DFT results

* HfZr<sub>3</sub>C<sub>4</sub> (C2/m, no. 12), +1.5% biaxial strain in the (010) plane: SevenNet-l3i5 (machine-learned potential) strain energy per atom 8.398 meV per atom, ⟨σ<sub>∥</sub>⟩ (tension positive) 6.727 GPa
* Ta<sub>2</sub>MoN<sub>3</sub> (P-62m, no. 189): DFT-PBE V/N 11 Å3/atom
* chalcopyrite ZnSiAs2 (I-42d), -2% biaxial strain in the (100) plane: DFT-PBEsol c 10.70 Å, density 4.838 g/cc, mean distance to the closest neighbouring atom 2.368 Å, shortest Si–X distance (X in the first shell) 2.349 Å, longest center-to-vertex distance in the Si coordination polyhedron 2.356 Å; vs observed: unstrained ZnSiAs2 (chalcopyrite, I-42d): a = 5.61, c = 10.88 Å (298 K), density = 4.7 g/cm³
* CaSi<sub>2</sub> (Pnma, no. 62), on the lattice of BaSi2: HSE06@PBE computed electronic band gap 1.4 eV; vs observed: unstrained CaSi2 (3-layer polytype, R-3m): band gap = 0 eV (metallic, no gap)
* CrZrN<sub>2</sub> (P4/mmm, no. 123): PET-OMat-S (machine-learned potential) frequency of the lowest Γ-point optical mode (negative values denote imaginary frequencies) 131.5 cm-1
* VNbO<sub>4</sub> (I-4m2, no. 119), spins alternating (001) planes: DFT-PBEsol magnetic moment 0.0 μB/atom
* GaAlP<sub>2</sub> (P-4m2, no. 115): PET-OMat-S (machine-learned potential) V/N 21 Å3/atom
* HfVH<sub>3</sub> (Cmcm, no. 63): DFT-PBE electronic DOS in a window of about ±0.2 eV centered on the Fermi energy 0.525 states/eV per atom, degree of spin polarisation around E<sub>F</sub> 24.78 %, maximum atom-resolved spin moment 0.517 μ_B
* SiC (Amm2, no. 38): GW (G₀W₀@PBE) computed lowest direct band-gap energy E<sub>dir</sub> 0.955 eV; vs observed: SiC (3C, F-43m): smallest direct gap = 6.0 eV (298 K)
* LiNbO<sub>3</sub> (Pnma, no. 62): DFT-PBEsol V/N 10 Å3/atom; vs observed: LiNbO3 (R3c): volume = 10.61 Å³/atom (293 K, diffraction)
* NaMnF<sub>4</sub> (P2<sub>1</sub>/c, no. 14), +3% biaxial strain in the (001) plane: PET-OMat-S (machine-learned potential) strain energy per atom 5.431 meV per atom, ⟨σ<sub>∥</sub>⟩ (tension positive) 2.022 GPa
* Ba3PBi (P63/mmc): DFT-PBE frequency of the lowest Γ-point optical mode (negative values denote imaginary frequencies) -28.24 cm-1
* rutile SnO2 (P42/mnm), -1.5% uniaxial strain along [100]: rigid-ion Morse (force field) (remark: without LO-TO splitting) maximum zone-center phonon frequency (no LO-TO splitting) 864 cm-1; vs observed: unstrained SnO2 (rutile, P42/mnm): highest zone-centre phonon = 776 cm⁻¹ (single crystal, B2g, Raman)
* H (I4/mmm, no. 139), +1.2% uniaxial strain along [001]: GW (G₀W₀@LDA) computed lowest direct band-gap energy E<sub>dir</sub> 15.22 eV; vs observed: H2 (solid, P63/mmc): optical gap = 10.9 eV (electronic excitation threshold at zero pressure)
* niccolite (NiAs): DFT-r2SCAN V/N 14 Å3/atom; vs observed: volume = 14.07 Å³/atom (diffraction)
* CoNiSi2 (P21): WC electronic DOS in a window of about ±0.2 eV centered on the Fermi energy 0.418 states/eV per atom
* CaBe<sub>2</sub>N<sub>2</sub> (P-3m1, no. 164): DFT (LDA) computed lowest direct band-gap energy E<sub>dir</sub> 2.809 eV
* CdZn<sub>4</sub>S<sub>5</sub> (I-4m2, no. 119), +2% biaxial strain in the (110) plane: DFT-PBE computed lowest direct band-gap energy E<sub>dir</sub> 1.540 eV; vs observed: CdZn4S5 (alloy, F-43m): band gap = 3.25 eV (film, 190 nm, optical absorption)
* Ag<sub>2</sub>Al<sub>3</sub> (P-3m1, no. 164), -4.5% uniaxial strain along [0001]: DFT-PBE V/N 18 Å3/atom
* BeCd<sub>4</sub>Zn<sub>3</sub>Te<sub>8</sub> (Pm, no. 6): DFT (LDA) computed lowest direct band-gap energy E<sub>dir</sub> 0.937 eV
* BaCaHf<sub>2</sub>O<sub>6</sub> (P4/mmm, no. 123), on the lattice of BaSrHf2O6: rev-vdW-DF2 conduction-band effective mass 0.50 mₑ
* Na (Im-3m, no. 229): MS2 electronic DOS in a window of about ±0.2 eV centered on the Fermi energy 0.475 states/eV per atom, Fermi-surface average of v<sub>F</sub> 10.47 10⁵ m/s
* Sc<sub>3</sub>InN<sub>4</sub> (I4/mmm, no. 139): DFT-r2SCAN (remark: without LO-TO splitting) maximum zone-center phonon frequency (no LO-TO splitting) 532 cm-1
* Zr<sub>4</sub>SiC (Imma, no. 74): PET-OMAD-S (machine-learned potential) (remark: without LO-TO splitting) maximum zone-center phonon frequency (no LO-TO splitting) 546 cm-1
* GaAlAs<sub>2</sub> (P3m1, no. 156), +1.5% biaxial strain in the (0001) plane: DFT-PBEsol V/N 24 Å3/atom
* clinocervantite (SbO<sub>2</sub>): PET-MAD-S 1.6 (machine-learned potential) V/N 13 Å3/atom; vs observed: volume = 12.66 Å³/atom (diffraction)
* Ti8Si5Ge3 (P2/m), +3% uniaxial strain along [001], other dimensions held: DFT-PBEsol mean distance to the closest neighbouring atom 2.643 Å, shortest Si–X distance (X in the first shell) 2.609 Å, longest center-to-vertex distance in the Si coordination polyhedron 3.057 Å
* Ti<sub>2</sub>CuAl<sub>3</sub> (Cm, no. 8), -0.75% biaxial strain in the (010) plane: MACE-MPA-0 (machine-learned potential) strain energy per atom 0.803 meV per atom, ⟨σ<sub>∥</sub>⟩ (tension positive) -1.136 GPa
* Hg<sub>3</sub>STe<sub>2</sub> (P3m1, no. 156), +1.5% uniaxial strain along [0001]: DFT (LDA) V/N 31 Å3/atom
* Mg<sub>2</sub>FeVO<sub>6</sub> (P4/mmm, no. 123): DFT-PBEsol E<sub>f</sub> -1.9 eV atom⁻¹
* Pb<sub>5</sub>Ge<sub>11</sub> (P3m1, no. 156): PET-OMat-S (machine-learned potential) V/N 30 Å3/atom
* Mo<sub>2</sub>SSe<sub>3</sub> (Imm2, no. 44), -1% biaxial strain in the (010) plane: r2SCAN+D3(BJ) direction-averaged hole mass m<sub>h</sub> (harmonic mean) 0.923 mₑ